Simulation summary

1. trigonal SSeZn2 (space group P3m1), +0.75% [11-20] uniaxial strain: HSE06@PBE calculated smallest direct gap 2.363 eV
2. monoclinic hafnium titanate (HfTiO4) (space group P21/m): PBE0 calculated smallest direct gap 6.032 eV
3. monoclinic AlN8Sc7 (space group Cm), cell parameters taken from In7AlN8: GGA-PBEsol calculated smallest direct gap 2.876 eV
4. niningerite (magnesium sulfide), -1% [001] uniaxial strain: GW (G₀W₀@PBE) calculated smallest direct gap 5.287 eV
5. tetragonal Ba2O6SnTi (space group P4/mmm): GGA-PBEsol calculated smallest direct gap 2.925 eV
6. tetragonal SrZrO3 (space group I4/mcm), +1.2% biaxial strain in the (001) plane: GGA-PBEsol calculated smallest direct gap 3.691 eV
7. orthorhombic O6ScY3 (space group Cmc21): HSE calculated smallest direct gap 5.391 eV
8. monoclinic Ge3O8Si (space group C2): PBE0 calculated smallest direct gap 6.466 eV
9. LiAsF6 (space group R-3), +3% biaxial strain in the (10-10) plane: HSE06@PBE calculated smallest direct gap 7.329 eV
10. monoclinic BrCs2IO6 (space group Cm), -2% biaxial strain parallel to (001): r²SCAN+D4 calculated smallest direct gap 3.315 eV
11. anhydrite (calcium sulfate), +1.6% strain along [100], no Poisson relaxation: HSE06@PBE calculated smallest direct gap 8.537 eV
12. tetragonal Ba2O6PbZr (space group P4/mmm), -2% [110] uniaxial strain: GGA-PBEsol calculated smallest direct gap 0.778 eV
13. monoclinic InO6Sc3 (space group Cm): LDA calculated smallest direct gap 3.434 eV
14. cubic magnesium oxide (MgO) (space group Fm-3m): GW (G₀W₀@PBE) calculated smallest direct gap 7.217 eV [experiment: band gap 7.8 eV]
15. tetragonal AgCl8CuY2 (space group P-4): HSEsol calculated smallest direct gap 4.626 eV
16. tetragonal BaOSeSr (space group P4/mmm): LDA calculated smallest direct gap 1.702 eV
17. Mg4S3Te (space group P3m1): GW (G₀W₀@PBE) calculated smallest direct gap 2.769 eV
18. KSnP (space group P63mc): LDA+SOC calculated smallest direct gap 0.700 eV
19. cubic indium nitride, -2% biaxial strain parallel to (001): HSEsol calculated smallest direct gap 0.469 eV [experiment: unstrained InN (zincblende, F-43m): band gap 0.61 eV (direct)]
20. monoclinic AlAs3Ga3P (space group Cm), +2.4% biaxial (010) strain at constant perpendicular cell length: PBE0@PBE calculated smallest direct gap 1.974 eV
21. Ga2AlN3 (space group Cm): PBE0@PBE calculated smallest direct gap 4.343 eV [experiment: Ga2AlN3 (alloy, P63mc): band gap 4.09 eV (film, photoluminescence peak)]
22. Si2COS (space group Cc), -1.6% uniaxial strain along [010]: GGA-PBE calculated smallest direct gap 2.882 eV
23. cubic sodium oxide (Na2O) (space group Pn-3m), cell parameters taken from Ag2O: HSEsol calculated smallest direct gap 2.023 eV
24. rock-salt calcium sulfide: GW (G₀W₀@PBE) calculated smallest direct gap 5.023 eV [experiment: smallest direct gap 5.34 eV (NaCl type, single crystal, 2 K, direct gap at X point)]